Computed values

## SrP (P-62m)
r2SCAN results
volume: 28.5 Å³ per atom
measured: volume 28.14 Å³/atom (diffraction)

## Sc3MoN4 (I-43m)
HSE06 results
calculated electronic band gap: 1.58 eV

## Li4Sr3Si2N6 (No. 12)
r2SCAN+rVV10 results
bulk elastic modulus: 101 GPa

## YNi2Si (No. 62)
PBEsol results
ρ: 6.59 g/cm³
formation energy with respect to competing phases: -3 meV atom⁻¹
electronic density of states at the Fermi level N(EF): 0.47 per eV per atom

## Bi15Sc16RuS48 (R3)
r2SCAN results
remark: the magnetic order is undecided
magnetic moment: 0.06 μ_B/atom

## V3Ga2N (P4132), neutral N vacancy, N-rich
r2SCAN results
energy of formation: 3.14 eV

## K2ZnO2 (No. 72)
r2SCAN results
enthalpy of formation: -1.48 eV atom⁻¹

## thallium gallium telluride (No. 140), NSP calculation
r2SCAN results
ρ: 7.08 g/cm³
cohesive energy per atom: 2.40 eV atom⁻¹
electronic density of states at the Fermi level N(EF): 0.087 per eV per atom